Calculated properties

PBEsol predicts that ZnMnS2 (No. 8) ((001)-plane biaxial strain: +1%) has a largest spin moment on one atom of 4.593 μB.

LDA predicts that HgCa2Sb (No. 225) ((111)-plane biaxial strain: +1%) has a density of states within about 0.2 eV of the Fermi level of 0.712 states/eV per atom, a mean Fermi velocity of 5.718 10⁵ m/s and a mean in-plane stress, positive in tension of 0.930 GPa.

WC predicts that ordered Ta0.5Nb0.5WS2Se2 (No. 187) ((0001)-plane biaxial strain: +0.8%) (remark: doubtful: it includes the strain energy of another functional's geometry) has an energy relative to the unstrained cell of 0.196 meV/atom.

r2SCAN gives AgNi (No. 123) a net magnetic moment of 0.22 μB per atom.

PET-OMat-S (machine-learned potential) predicts that Mo2TiN3 (No. 187) has a lowest optical phonon at the zone centre (negative if imaginary) of 90.77 cm⁻¹.

PBE gives a two-dimensional structure of BiCl3 an ionization potential of 7.78 eV.

PET-MAD-S 1.6 (machine-learned potential) predicts that ordered Hf0.5Ti0.5Ge (No. 65) ((100)-plane biaxial strain: +0.75%) has a volume of 17.3 Å³ per atom.

MACE-MPA-0 (machine-learned potential) gives AlIn5Sb6 (No. 8) a volume of 35.0 Å³ per atom.

LDA gives AlZnScO4 (No. 160) a computed smallest direct gap of 3.329 eV.

PBE+U predicts that NbV3O8 (Cm) has a lattice constant a of 12.47 Å, a lattice constant b of 3.819 Å, a lattice constant c of 6.713 Å and a β of the conventional cell of 106.4 °.

PET-MAD-S 1.6+D3(BJ) (machine-learned potential) predicts that ZrCl4 (P2/c) (+2.4% uniaxial strain along [100]) has a volume of 27.7 Å³ per atom. When unstrained ZrCl4 (P2/c) is measured, the volume is 27.82 Å³/atom (diffraction).

MEAM (force field) predicts that cubic NbC ((001)-plane biaxial strain: +2.4%) (remark: without LO-TO splitting) has a highest zone-center phonon frequency of 576 cm⁻¹. As measured, unstrained NbC (Fm-3m) has a zone-centre TO phonon of 17 THz (zone-centre optical mode, TO and LO not distinguished).

LDA predicts that Nb2CAs MAX phase (+1.5% biaxial (0001) strain at constant perpendicular cell length) has a density of states within about 0.2 eV of the Fermi level of 0.350 states/eV per atom.

PBE+U predicts that Ti3FeRbO8 (No. 8) has a net magnetic moment of 0.00 μB per atom.

PBE gives V2NbHfO8 (No. 12) ((100)-plane biaxial strain: +1.2%) a largest spin moment on one atom of 1.439 μB, an energy relative to the unstrained cell of 2.555 meV/atom and a mean in-plane stress, positive in tension of 3.387 GPa.

PBEsol gives Ga5CoY (No. 123) (under 6 GPa) (remark: without LO-TO splitting) a highest zone-center phonon frequency of 303 cm⁻¹.

PET-OMAD-S+D3(BJ) (machine-learned potential) predicts that Mg6S2Se3Te (No. 156) has an elastic constant C44 of 10.93 GPa, a Poisson's ratio (Hill average) of 0.384, a longitudinal speed of sound in a polycrystal of 4.570 km/s, a transverse speed of sound in a polycrystal of 1.982 km/s and an elastic Debye temperature of 227.6 K.

r2SCAN predicts that a two-dimensional structure of ordered AlTe0.5Se0.25S0.25 (remark: doubtful) has an electron affinity of 3.68 eV.

PBE gives PtIrTa5Nb (No. 25) a volume of 17.3 Å³ per atom.

LDA gives ordered Ge0.375Si0.625 (No. 156) a computed band gap of 0.20 eV.

LDA gives h-BN ((0001)-plane biaxial strain: -1%) a mean electron effective mass of 0.51 electron masses.

PBEsol predicts that Hf2N2S (No. 71) has a static dielectric constant of 25.5.

LDA predicts that AlCaLiP2 (No. 47) (-2.25% biaxial (001) strain at constant perpendicular cell length) (remark: doubtful) has an energy relative to the unstrained cell of 8.913 meV/atom.

PET-OMAD-S (machine-learned potential) gives ordered AlP0.875As0.125 (No. 160) a volume of 20.7 Å³ per atom.